Computed values

At the HSE06 hybrid DFT level, Nb2GaAl3 [R-3m] (at 9 GPa) shows a volume per atom of 14.7 Å³ per atom.
At the DFT-LDA level, chalcopyrite copper thiogallate [I-42d] shows a volume per atom of 17.8 Å³ per atom. In experiments on it, the volume is 18.72 Å³/atom (diffraction).
At the PET-MAD-S 1.6+D3(BJ) (machine-learned potential) level, HfZrS4 [P2/m] shows a volume per atom of 22.5 Å³ per atom.
According to r2SCAN meta-GGA, Be2Hg4TeSe5 [Cm] (-1.5% biaxial strain in the (001) plane) has a volume per atom of 25.0 Å³ per atom.
At the TM level, HfRu2P2 [I4/mmm] shows a volume per atom of 14.3 Å³ per atom.
According to HSEsol, HfZrRu2Sb2 [P-4m2] (uniaxial strain ∥ [110]: +2.4%) has a volume per atom of 20.3 Å³ per atom.
At the HSE06 hybrid DFT level, antiperovskite La3InO [Pm-3m] (at 1 GPa) shows a volume per atom of 25.8 Å³ per atom.
According to r2SCAN+SOC, Si5C2Ge3 [R3m] has a volume per atom of 16.6 Å³ per atom.